Calculated properties

| crystal | symmetry | theory | formation energy [eV atom⁻¹] | measured |
|---|---|---|---|---|
| Re2AgB3 | P-3m1 | r2SCAN+rVV10 | -0.33 | - |
| ZnBe₂Ni₃ | P4/mmm | r2SCAN | -0.39 | - |
| Mo2MnB2 | P4/mbm | r2SCAN | -0.50 | - |
| Ta₃RhAl₂O₆F₁₂ | P-3 | r2SCAN+rVV10 | -3.23 | - |
| Be3SiAs2Po2 | P-4m2 | r2SCAN+rVV10 | -0.17 | - |
| FeCoNiCu | Pmmm | r2SCAN | 0.01 | - |
| AlZnCuAgSe₄ | I-4 | r2SCAN | -0.59 | - |
| InAl4N5 | Cc | HSE06 | -1.16 | - |
| Be₂Ti₆C₇ | R-3m | r2SCAN | -0.84 | - |
| Os₂CoAs₄P₂ | P-1 | r2SCAN | -0.36 | - |
| Tc₂VNb | Fm-3m | r2SCAN | -0.39 | - |
| WLi₂Se₄ | I-4 | r2SCAN+rVV10 | -0.72 | - |
| Cu₃TaPo₄ | P-43m | r2SCAN | -0.07 | - |
| ScCo₃O₆ | C2/m | r2SCAN | -1.92 | - |
| OsCoRe₃ | P2₁/m | r2SCAN | -0.02 | - |
| Ni₅Ti₄Li₄Ge₅ | I-4 | r2SCAN | -0.60 | - |
| Be₁₃Pd₂LiB₂ | P-6m2 | r2SCAN | -0.19 | - |
| Mg₁₈LuLiSe₁₆S₄ | P3m1 | r2SCAN | -1.52 | - |
| NaCoO₂ (sodium cobalt oxide) | Pna2₁ | r2SCAN+U | -1.40 | - |
| CAsOF₇ | Cm | r2SCAN+rVV10 | -2.04 | - |
| Be₃GeAs₂Te₂ | P-4m2 | r2SCAN | -0.35 | - |
| Ni₃SrSb₃ | Pm-3 | r2SCAN | -0.29 | - |
| IrSi | P213 | r2SCAN | -0.60 | IrSi (Pnma): formation enthalpy -128.8 kJ/mol (powder, high-temperature direct synthesis calorimetry) |
| TaV3O10 | Pc | r2SCAN+U | -2.48 | - |